1. Fe₄Bi₂O₉ (space group Pbam, No. 55): DFT-r2SCAN volume 13.6 Å³/atom; vs experimental value: volume 13.34 Å³/atom (diffraction)
2. SrS₃ (strontium trisulfide) (space group Aea2, No. 41): HSEsol volume 24.2 Å³/atom
3. chalcopyrite magnesium silicon arsenide (space group I4̄2d, No. 122), (110) face: DFT-r2SCAN surface energy 0.73 J/m2
4. ScCoSi (space group Pnma): DFT-PBEsol mean energy of a set of vacancies 2.43 eV
5. SnNi₅ (space group C2/m, No. 12): DFT-r2SCAN density 9.58 g/cm³, energy above competing phases 56 meV/atom, cohesive energy 4.45 eV/atom, states at Fermi level 1.05 per eV per atom
6. columbite-type zinc metavanadate: DFT-r2SCAN density 4.84 g/cm³, energy above competing phases 11 meV/atom, cohesive energy 5.42 eV/atom; vs experimental value: ZnV2O6 (C2): density 4350 kg/m³
7. PdSr₃Li (space group Pnma, No. 62), (102) face: DFT-r2SCAN surface energy 0.36 J/m2
8. AlFe₈TaZr₂ (space group R3m, No. 160): DFT-r2SCAN volume 13.9 Å³/atom
9. CsCl-type InRh: DFT-r2SCAN volume 16.5 Å³/atom; vs experimental value: volume 16.32 Å³/atom (diffraction)
10. Mg₃Te₂Se (space group Cc, No. 9): HSEsol net moment 0.00 μB/atom
11. Hf₃LiN₄ (space group I4/mmm, No. 139), (001) face: the study of adsorption in HSE06 (starting from r2SCAN's structures) adsorption energy of H by HSE06 -0.408 eV
12. SrMg4In8 (space group I4/mmm): DFT-r2SCAN volume 25.2 Å³/atom